DFT results

NiGeO₂ (P2₁) was studied in r²SCAN+U, where its volume equals 15.5 Å³/atom. Within r2SCAN meta-GGA, CaAlSiO4F (C2/c) is found to have a volume of 10.8 Å³/atom. In the lab, CaAlSiO4F (C2/c) shows a volume of 10.76 Å³/atom (diffraction). Within r2SCAN meta-GGA, antiperovskite Y₃AlC is found to have a volume of 23.3 Å³/atom. Ba₂RhGe (R3m) was studied in r2SCAN meta-GGA, where its volume equals 37.8 Å³/atom. Zn₂BeO₃ (Imm2) was studied in HSE06 hybrid DFT, where its volume equals 10.0 Å³/atom. ScTe₂ (P3̄m1) was studied in r²SCAN+rVV10, where its volume equals 30.2 Å³/atom. Within r²SCAN+U+rVV10, NaCuNi₂F₇ (C2/c) is found to have a volume of 11.4 Å³/atom. TmMnGe (P6̄2m) was studied in r2SCAN meta-GGA, where its volume equals 19.1 Å³/atom. In experiments on TmMnGe (P-62m), the volume is 19.01 Å³/atom (diffraction). Within r2SCAN meta-GGA, ThRhAl (P6̄2m) is found to have a volume of 20.5 Å³/atom. Within r2SCAN meta-GGA, SrCuF4 (I4/mcm) is found to have a volume of 14.1 Å³/atom. Experiment gives it a volume of 14.16 Å³/atom (diffraction). KYMnWO₆ (P2₁) was studied in r2SCAN meta-GGA, where its volume equals 12.5 Å³/atom. Within r2SCAN meta-GGA, Zr₂TiC₂ (C2/m) is found to have a volume of 14.6 Å³/atom. Within r²SCAN+rVV10, NaSrPS₄ (P2₁/m) is found to have a volume of 24.1 Å³/atom. CaB₂C₆ (P6/mmm) was studied in r²SCAN+rVV10, where its volume equals 11.4 Å³/atom. Within r2SCAN meta-GGA, Mn2Fe3Al (Cmmm) is found to have a volume of 12.5 Å³/atom. Within r2SCAN meta-GGA, shandite-type Ni₃Sn₂S₂ is found to have a volume of 16.3 Å³/atom. Measurements on it find a volume of 16.19 Å³/atom (diffraction). Within r2SCAN meta-GGA, MgAs₂ (Pna2₁) is found to have a volume of 26.9 Å³/atom. wurtzite AlN (P63mc) was studied in r2SCAN meta-GGA, where its volume equals 10.4 Å³/atom. As measured, it has a volume of 10.43 Å³/atom (diffraction). BaCu3S3 (Pm-3n) was studied in r²SCAN+rVV10, where its volume equals 19.0 Å³/atom. Within r2SCAN meta-GGA, FeCo₄Ga₅ (P4/mmm) is found to have a volume of 11.9 Å³/atom. HfMoN (P4/nmm) was studied in r2SCAN meta-GGA, where its volume equals 13.1 Å³/atom. LaNiCd (P6̄2m) was studied in DFT (PBEsol), where its volume equals 21.2 Å³/atom. Within r2SCAN meta-GGA, Zr6Ni2N (C2/m) is found to have a volume of 18.0 Å³/atom. Within r2SCAN meta-GGA, Y₃Ge₇ (Cmmm) is found to have a volume of 20.7 Å³/atom.